Mo₅Sn (P4/nmm, tetragonal) was studied in r2SCAN meta-GGA, where its formation enthalpy equals 0.1 eV atom⁻¹.
Within r2SCAN meta-GGA, Be₃HCO₃(OH) (Pm, monoclinic) is found to have a density of 2.28 g/cm³ and a cohesion energy of 5.52 eV atom⁻¹.
Within PET-MAD, the (112̄0) ThRhAs surface (P6₃/mmc, hexagonal) is found to have a MLIP molecular adsorption energy of N₂ (MLIP-relaxed structures) of -0.62 eV.
InSnF₃ (P3̄, trigonal) was studied in optB86b-vdW, where its formation enthalpy equals -2.1 eV atom⁻¹.
Within rev-vdW-DF2, LiClO3 (R-3) is found to have a density of 2.55 g/cm³ and a decomposition energy ΔE_d (compound minus competing phases) of 110 meV atom⁻¹. In experiments on LiClO3 (phase not stated), the density is 2.631 g/cm³ (293 K).
The (100) surface of pre-perovskite PbTiO3 (I4/m) was studied in r²SCAN+rVV10, where its surface energy per unit area equals 0.7 J m⁻².
Within r²SCAN+rVV10, zircon (ZrSiO₄) is found to have a cell volume per atom of 11 A^3/atom. Measurements on ZrSiO4 (I41/amd) find a volume of 10.90 Å³/atom (diffraction).
Within HSE06 hybrid DFT, Ga2Al2SeS5 (Cm) is found to have a calculated direct gap E_g^dir of 2.45 eV.